First-principles data

Q: What does SevenNet-l3i5 (machine-learned potential) give for GaBP₂ (P3m1, trigonal)?
A: The E_f is -0.12 eV atom⁻¹.

Task: estimate the PET-OMAD-S (machine-learned potential) result for TiSi₃C₄ (P3m1, trigonal).
Answer: E_f -0.16 eV atom⁻¹

Task: estimate the DFT (LDA) result for Ca₂AsCl (R3̄m, rhombohedral).
Answer: E_f -1.79 eV atom⁻¹

Task: estimate the PET-OMAD-S (machine-learned potential) result for A15 V₃Pt.
Answer: E_f -0.45 eV atom⁻¹

Q: What does DFT (PBEsol) give for the calcium nickel silicide CaNi₂Si₂ (I4/mmm, tetragonal)?
A: The E_f is -0.70 eV atom⁻¹.

Q: What does r2SCAN+D3(BJ) give for Ba₃Al₃SiGe₂H₃ (R3, rhombohedral) (remark: doubtful: it includes the strain energy of another functional's geometry)?
A: The E_f is -0.60 eV atom⁻¹.

Task: estimate the DFT (LDA) result for ordered In₀.₅Ga₀.₅N (P4̄m2, tetragonal).
Answer: E_f -0.45 eV atom⁻¹

Task: estimate the PET-OMAD-S (machine-learned potential) result for NbTiMo2 (Fm-3m).
Answer: E_f -0.08 eV atom⁻¹

Task: estimate the DFT (PBEsol) result for the Ag-Rh compound AgRh₃ (Pm3̄m, cubic).
Answer: E_f 0.30 eV atom⁻¹

Q: What does revPBE give for the lanthanum iridium silicide LaIrSi₃ (I4mm, tetragonal) (remark: doubtful: it includes the strain energy of another functional's geometry)?
A: The E_f is -0.82 eV atom⁻¹.

Q: What does DFT (PBEsol) give for Li₄H₃Cl (Pm3̄m, cubic)?
A: The E_f is -0.68 eV atom⁻¹.

Q: What does rev-vdW-DF2 give for the tantalum hafnium carbide Ta₃HfC₄ (I4/mmm, tetragonal)?
A: The E_f is -0.80 eV atom⁻¹.

Task: estimate the MACE-MPA-0 (machine-learned potential) result for the iridium silicide Ir₃Si (Pm3̄m, cubic).
Answer: E_f -0.14 eV atom⁻¹
Experimentally, Ir3Si (I4/mcm) has a formation enthalpy of -36.7 kcal/mol (298 K).

Task: estimate the DFT (PBEsol) result for A15 Nb₃Si.
Answer: E_f -0.42 eV atom⁻¹

Task: estimate the DFT (PBE) result for the magnesium lead selenide Mg₃PbSe₄ (Pm3̄m, cubic) (remark: doubtful: it includes the strain energy of another functional's geometry).
Answer: E_f -1.02 eV atom⁻¹

Task: estimate the PET-OMAD-S (machine-learned potential) result for defect chalcopyrite cadmium aluminum sulfide (I4̄, tetragonal).
Answer: E_f -0.97 eV atom⁻¹

Task: estimate the MACE-MPA-0 (machine-learned potential) result for Hf₂CP (R3̄m, rhombohedral).
Answer: E_f -1.12 eV atom⁻¹

Q: What does DFT (PBEsol) give for the hafnium iron silicide HfFeSi (Pnma, orthorhombic)?
A: The E_f is -0.86 eV atom⁻¹.

Task: estimate the DFT (PBE) result for the lutetium indium nitride Lu₂InN₃ (P3̄m1, trigonal).
Answer: E_f -1.13 eV atom⁻¹

Task: estimate the MS2 result for iridium(IV) sulfide (P4₂/mnm, tetragonal) (remark: doubtful: it includes the strain energy of another functional's geometry).
Answer: E_f -0.10 eV atom⁻¹
Experimentally, IrS2 (Pnma) has a formation enthalpy of -140 kJ/mol (298 K, thermochemical tables).

Q: What does DFT (r2SCAN) give for ditantalum silicide (P3̄m1, trigonal)?
A: The E_f is 0.00 eV atom⁻¹.
In the lab, Ta2Si (tetragonal, I4/mcm) shows a formation enthalpy of -126.4 kJ/mol.

Q: What does RPBE give for IrCu (P-6m2)?
A: The E_f is 0.13 eV atom⁻¹.

Q: What does DFT (r2SCAN) give for Sr2N (R-3m)?
A: The E_f is -0.69 eV atom⁻¹.

Task: estimate the DFT (LDA) result for MAX-phase Zr₂InN (remark: doubtful: it includes the strain energy of another functional's geometry).
Answer: E_f -1.34 eV atom⁻¹